First-principles data

Formula  Symmetry  System  Theory  Result  experiment
W<sub>23</sub>Sn<sub>3</sub>Bi<sub>3</sub>  P4/nmm  -  r²SCAN+rVV10  particle elongation (Gibbs–Wulff construction) 1; proportion of the equilibrium particle surface occupied by the dominant facet type 84 %; mean surface energy of the equilibrium morphology 0.76 J/m²  -
NiPtSi<sub>2</sub>  Pmc2<sub>1</sub>  (102)-oriented surface, NSP calculation  r²SCAN  E<sub>surf</sub> 1.61 J/m²  -
BaAuSi  P2<sub>1</sub>3  -  r²SCAN  total magnetic moment per atom 0.00 μB per atom  -
KWO<sub>3</sub>  Pm-3m  -  r²SCAN  volume per atom 12.1 Å³/atom  -
In<sub>2</sub>Se<sub>5</sub>  P2<sub>1</sub>/m  -  r²SCAN+rVV10  total magnetic moment per atom 0.00 μB per atom  -
CaO<sub>3</sub>  Aea2  (010)-oriented surface  r²SCAN+rVV10  E<sub>surf</sub> 0.82 J/m²  -
ZnCN<sub>2</sub>  P4<sub>2</sub>/mmc  NSP calculation  r²SCAN  volume per atom 12.9 Å³/atom  ZnCN2 (I-42d): volume = 13.16 Å³/atom (293 K, diffraction)
Al<sub>2</sub>TeO<sub>6</sub>  P4<sub>2</sub>/mnm  F at an interstitial site (F<sub>i</sub>)  the study of a defect (r²SCAN, against HSE06's band edges)  defect formation energy at mid-gap under the most favorable growth conditions 5.70 eV  -